Compound, Space group, Case, Functional, Remark, Result, measured
rhombohedral N4NbTi2V, R3m, biaxially strained by -3% in the (10-10) plane, GGA-PBEsol, -, strain normal to the (10-10) plane 2.623 %, -
rhombohedral Cu3Ni3Sn2, R3m, at 3 GPa, rVV10, -, density of states within about 0.2 eV of the Fermi level 0.444 states/eV per atom, -
monoclinic C5Ta3W2, C2/m, biaxially strained by -4.5% in the (001) plane, GGA-PBEsol, -, volume 10.1 Å³ per atom, -
WO3, P4/nmm, -4.5% biaxial strain in the (110) plane, GGA-PBE, doubtful, shortest distance from O to its first shell of neighbours 1.762 Å, -
InAl3P2As2, Pmm2, -, GGA-PBE, -, formation energy -0.46 eV per atom, -
BiSbSe2Te, -, "nanosheet, +2% equibiaxial in-plane strain", GGA-PBEsol, -, electron affinity 5.01 eV, -
rhombohedral B2BaO6Zr, R-3, -, HSEsol, -, computed band gap 6.11 eV, -
MgMn6Ga3As3, P-6m2, -, PET-OMat-S (machine-learned potential), -, bulk modulus 120 GPa, -
monoclinic Cl6PbSi, C2, +1.2% strain applied along the [100] axis, MACE-MPA-0+D3(BJ) (machine-learned potential), -, volume 29.2 Å³ per atom, -
orthorhombic AsIn8N7, Fmm2, -, LAK, -, computed band gap 0.00 eV, -
trigonal InN3Sc2, P-3m1, biaxially strained by +2.4% in the (0001) plane, PET-MAD-S 1.6 (machine-learned potential), -, volume 12.1 Å³ per atom, -
SeTeW, -, nanosheet, Stillinger-Weber (force field), without LO-TO splitting, highest zone-center phonon 343 cm⁻¹, -
tetragonal O6PbSrTi2, P4/mmm, at 12 GPa, r²SCAN, -, lattice constant a 3.848 Å; lattice constant c 7.702 Å; density 7.084 g/cm³; mean distance to the nearest neighbour 2.079 Å; shortest distance from O to its first shell of neighbours 1.913 Å; longest distance from O to its first shell of neighbours 1.939 Å, -
monoclinic Ge2O6Sn, C2/c, biaxially strained by +1% in the (001) plane, GGA-PBEsol, -, longest distance from Sn to its first shell of neighbours 2.160 Å; strain normal to the (001) plane -0.515 %, -
Ga3PSb2, I-4m2, -, WC, -, volume 25.7 Å³ per atom, -
Ge, -, -, r²SCAN, -, computed band gap 0.37 eV, -
triclinic La3NbO14TaY3, P1, "+1.6% biaxial strain parallel to (001), zero out-of-plane strain", SevenNet-0 (machine-learned potential), -, "energy relative to the unstrained cell 5.481 meV/atom; mean in-plane stress, positive in tension 3.681 GPa", -
Hg4S2TeSe, P-4m2, +3.6% biaxial strain in the (110) plane, CHGNet 0.3.0 (machine-learned potential), -, "energy relative to the unstrained cell 3.735 meV/atom; mean in-plane stress, positive in tension 0.573 GPa", -
rhombohedral Ge3Si, R3m, "-3% biaxial strain parallel to (10-10), zero out-of-plane strain", PET-OMAD-S (machine-learned potential), -, lowest optical phonon at the zone centre (negative if imaginary) 55.64 cm⁻¹, -
Ni, Fm-3m, -, GGA-PBE, -, bulk modulus 200 GPa, bulk modulus 186 GPa
ZrHfO4, P2/c, -, GGA-PBE, -, mean distance from the Hf site to its 6 nearest neighbours 2.100 Å, -
tetragonal Mo2N, -, biaxially strained by +2.4% in the (001) plane, r²SCAN, -, volume 12.3 Å³ per atom, unstrained Mo2N (I41/amd): volume 11.76 Å³/atom (diffraction)
trigonal Ge6Si5Sn, P3m1, biaxially strained by +3% in the (0001) plane, HSE, -, computed band gap 0.00 eV, -
Te, C2/m, -, PBE+D3(BJ), -, density 6.758 g/cm³; mean distance to the nearest neighbour 3.129 Å; lattice constant c 5.529 Å; β of the conventional cell 90.28 °; shortest distance from Te to another atom 3.129 Å, Te (rhombic): density 6.24 g/cm³ (293 K)
cubic Cl4LiNa3, P-43m, -, r²SCAN, doubtful, hole mass (harmonic mean over directions) 2.342 m_e, -
NaCl-type BrLi, -, at 0.5 GPa, GGA-PBE, -, electron effective mass 0.34 electron masses, -
cubic BF4InTe, F-43m, -, LAK, doubtful, density of states within about 0.2 eV of the Fermi level 0.049 states/eV per atom, -
rhombohedral HfO10Zr4, R-3m, at 6 GPa, GGA-PBE, -, hole mass (harmonic mean over directions) 0.716 m_e, -
zinc-blende ZnS, F-43m, +1.5% uniaxial strain along [111], Stillinger-Weber (force field), -, volume 19.8 Å³ per atom, unstrained ZnS (F-43m): volume 19.09 Å³/atom (diffraction)
orthorhombic Sc2Se3, Pnma, -, PBE0, -, computed band gap 1.73 eV, Sc2Se3 (Fddd): band gap 2.13 eV
orthorhombic Cd2MgSe4Zn, Amm2, -, PET-OMAD-S+D3(BJ) (machine-learned potential), -, lowest optical phonon at the zone centre (negative if imaginary) 30.33 cm⁻¹, -
orthorhombic GeO8Si2Sn, Cmm2, -, HSE06@PBE, -, computed smallest direct gap 4.469 eV, -